First-principles data

DFT (PBE) predicts that MgCdSe2 (I-42d) has a calculated widest gap near the Fermi level of 1.615 eV and a calculated gap between filled and empty levels of 1.615 eV.
r2SCAN meta-GGA gives S replacing F (next to 1 Hg) in Cs$_{2}$HgF$_{4}$ (I4/mmm) (under -1.5% of biaxial strain in the (001) plane (on the ordered crystal's own axes), 1 in 20) a calculated widest gap near the Fermi level of 2.398 eV and a calculated gap between filled and empty levels of 0.000 eV.
Experimentally, undoped Sr2CaTeO6 (monoclinic double perovskite, P21/c) has a band gap of 3.75 eV (ceramic, UV-vis diffuse reflectance). HSE06@PBE predicts that N replacing O (site 3 of 3) in Sr$_{2}$CaTeO$_{6}$ (P2$_{1}$/c) (4.17% N) (remark: doubtful) has a calculated widest gap near the Fermi level of 2.315 eV.
DFT-LDA gives ZrGeO4 (I41/a) a calculated widest gap near the Fermi level of 3.774 eV and a calculated gap between filled and empty levels of 3.774 eV.
HSE06@PBE predicts that a neutral Zr-on-Hf antisite in Hf$_{2}$ZrSe$_{6}$ (C2/m) (27-atom cell) has a calculated widest gap near the Fermi level of 1.215 eV and a calculated gap between filled and empty levels of 1.215 eV.
DFT-LDA predicts that a neutral Hf-on-Zr antisite in HfZrO4 (Pmn21) (24-atom cell) has a calculated widest gap near the Fermi level of 3.550 eV and a calculated gap between filled and empty levels of 3.550 eV.
r2SCAN meta-GGA predicts that In$_{2}$GaAs$_{3}$ (I-4m2) has a calculated widest gap near the Fermi level of 0.248 eV and a calculated gap between filled and empty levels of 0.248 eV.
revPBE gives a neutral Al vacancy (site 2 of 2) in ScGaAl2O6 (Cm) (30-atom cell) a calculated widest gap near the Fermi level of 3.530 eV and a calculated gap between filled and empty levels of 0.134 eV.